Calculated properties

With PBEsol, we obtain for Ti₂SiGeN₄O₂ [P1] (-0.5% biaxial strain parallel to (001)) a mean electron effective mass of 3.06 electron masses.
Calculations on zinc-blende aluminum phosphide [F4̄3m] with SevenNet-l3i5 (machine-learned potential) (remark: without LO-TO splitting) yield a highest zone-center phonon frequency of 394 cm⁻¹. Experiment gives AlP (F-43m) a zone-centre TO phonon of 13.2 THz.
With PET-MAD-S 1.6+D3(BJ) (machine-learned potential), we obtain for InTe [P63/mmc] a lowest optical phonon at the zone centre (negative if imaginary) of 16.17 cm⁻¹.
With PBE, we obtain for ilmenite-type manganese metagermanate [R3̄] a density of 5.412 g/cm³, a mean distance to the nearest neighbour of 1.941 Å, a lattice constant a of 5.070 Å, a lattice constant c of 14.52 Å and a mean distance from the Ge site to its 6 nearest neighbours of 1.938 Å. As measured, it has a = 5.015, c = 14.324 Å (X-ray diffraction). As measured, MnGeO3 (orthopyroxene, Pbca) has a density of 4.777 g/cm³ (calculated from lattice constants, X-ray diffraction).
Calculations on InAlPSb [Pmm2] (+1.2% [001] uniaxial strain) with PBEsol yield a lattice constant a of 4.189 Å, a lattice constant b of 4.257 Å, a lattice constant c of 6.076 Å, a density of 4.515 g/cm³, a mean distance to the nearest neighbour of 2.525 Å and a shortest distance from Al to its first shell of neighbours of 2.439 Å.
With PBE, we obtain for ScIn₂AlN₄ [P4̄2m] (remark: without LO-TO splitting) a highest zone-center phonon frequency of 630 cm⁻¹.
With rSCAN, we obtain for Pb2SnTiS6 [Amm2] a calculated band gap of 1.30 eV.
With PBE, we obtain for GeBiSbTe₄ [P2] (+1.2% biaxial strain parallel to (001)) a lattice constant a of 7.498 Å, a lattice constant b of 9.274 Å, a lattice constant c of 7.347 Å, a density of 6.307 g/cm³, a mean distance to the nearest neighbour of 2.882 Å and a shortest distance from Bi to its first shell of neighbours of 2.966 Å.
With optB88-vdW, we obtain for Si₅C [I4̄m2] (-1% [001] uniaxial strain) a density of states within about 0.2 eV of the Fermi level of 0.024 states/eV per atom, an energy relative to the unstrained cell of 0.858 meV/atom and a uniaxial stress, positive in tension of -1.653 GPa.
With AM05, we obtain for Ta2VNbO10 [Amm2] (at 15 GPa) a calculated band gap of 1.88 eV.
Calculations on nickel monoaluminide [R3̄m] (+4.5% biaxial strain parallel to (0001)) with PBEsol yield a strain normal to the (0001) plane of -2.343 %.
Calculations on bismuth tantalate [Cmmm] with r2SCAN (remark: doubtful: it includes the strain energy of another functional's geometry) yield a formation energy of -2.28 eV per atom.